Calculated properties

Crystal; Symmetry; System; Theory; Remark; Result; observed
tetragonal NbSnTa; I4mm; (100) facet, slab thickness = 5.3 Å; LDA; -; work function Φ 4.2 eV; -
orthorhombic GaMg2N4P; Pmn2_1; As_{N} defect (site 3 of 3), 1 of 16 replaced; MACE-MPA-0 (machine-learned potential); -; substitution energy E_sub 3.0 eV; -
tetragonal As2CoLaRh; P4/nmm; Ga_{As} defect (5-fold site), with 25% gallium; PBEsol+DMFT; -; "largest persistent d-electron local moment in the paramagnet 0.167 μ_B; largest instantaneous d-electron local moment 1.394 μ_B"; -
monoclinic ordered NbWS3.5Te0.5; Cm; Ta_{Nb} defect (6-fold site), 1 of 8 replaced; rVV10; doubtful: it relaxed to a cell whose proportions differ from the given one's by over 8%; density of states within about 0.4 eV of the Fermi energy 0.520 states/eV per atom; -
monoclinic ordered Rb0.5K0.5SbS2; C2; -; r2SCAN; -; m_h* (harmonic average over directions) 1.145 m_e; -
trigonal Ba5Cr5O14; P-3m1; Ta_{Cr} defect (site 3 of 3), 1 of 5 replaced; PBEsol; not the ground state; "total magnetization of the cell 11 μ_B; maximum local spin moment 2.429 μ_B"; -
PtCuAl4; C2/m; -; r2SCAN; doubtful; density of states within about 0.4 eV of the Fermi energy 0.306 states/eV per atom; -
monoclinic S8Sn3Ti; P2/m; -; r²SCAN+D3(BJ); -; computed E_g (direct) 0.886 eV; -
rhombohedral Al8C3N4; R-3m; Mg_{Al} defect (next to 3 C), 1 of 24 replaced; r²SCAN+SOC; -; density of states within about 0.4 eV of the Fermi energy 0.124 states/eV per atom; -
orthorhombic LaO6SrTi2; Pmn2_1; -; PBEsol+DMFT; -; "largest persistent d-electron local moment in the paramagnet 0.194 μ_B; largest instantaneous d-electron local moment 1.263 μ_B"; -
hexagonal perovskite Ba5Nb4O15; -; Zr_{Nb} defect (3-fold site), 1 of 4 replaced; r2SCAN; -; substitution energy E_sub 1.5 eV; -
orthorhombic ordered Sn0.25Si0.25Ge0.5; Imm2; (110) facet, 11.8 Å slab, dangling bonds saturated with H; vdW-DF; -; computed E_gap 1.1 eV; -
hexagonal Ba3C3N3Rh; P6_3/m; Al_{C} defect, 1 of 12 replaced; AM05; doubtful: the moment doesn't fit the electron count, so bands are partly filled on this k-mesh; "total magnetization of the cell 0.640 μ_B; maximum local spin moment 0.013 μ_B"; -
cubic Co7Ge6Hf4; Im-3m; In_{Hf} defect, 1 of 8 replaced; r2SCAN; -; substitution energy E_sub 2.7 eV; -
K2Li4AsSb; Pmm2; Ge substituting for Sb, 1 in 4; AM05; doubtful: the moment doesn't fit the electron count, so bands are partly filled on this k-mesh; "computed largest energy gap near the Fermi level 0.298 eV; computed electronic gap between occupied and empty levels 0.000 eV"; -
tetragonal Al6SrZn2; P4/mmm; La_{Sr} defect, 1 of 4 replaced; r²SCAN+SOC; -; substitution energy E_sub -0.6 eV; -
orthorhombic Fe2Pd7; Fmmm; (010) facet, slab thickness = 11.3 Å; HSE06; -; magnetization M 1.1 μB/atom; -
La3Ni2Si3; Cmcm; (010) surface, 10.9 Å film; r2SCAN; -; "average nearest-neighbor distance ⟨d_NN⟩ 2.620 Å; extent of the slab's atomic coordinates along the surface normal 9.726 Å; minimum distance between any two atoms 2.343 Å"; -
GaAl2N3; I-4m2; -; HSE06; -; "computed largest energy gap near the Fermi level 4.457 eV; computed electronic gap between occupied and empty levels 4.457 eV"; GaAl2N3 (alloy, P63mc): band gap = 4.87 eV (film, optical transmittance and reflectance)
LuSeO3F; P21/m; (010) surface, 13.8 Å film; HSE06; -; computed E_g (direct) 5.436 eV; -
Ba2Zr3O8; C2/m; Lu substituting for Zr (site 1 of 2), 1 in 6; AM05; -; "total magnetization of the cell 0.998 μ_B; maximum local spin moment 0.112 μ_B"; -
rhombohedral Ga3VZn3; R-3m; neutral Zn_{V} defect, 28 atoms per supercell, pure elements as reference; r2SCAN; -; ΔE_f 2.7 eV; -
monoclinic GeSi2; P2/m; neutral v_{Ge} defect (site 2 of 2), supercell of 48 atoms, under germanium-rich conditions; SevenNet-0 (machine-learned potential); -; ΔE_f 2.1 eV; -
monoclinic Br2Cl4KMoRb; C2; -; HSE06; -; volume 31 Å³/atom; -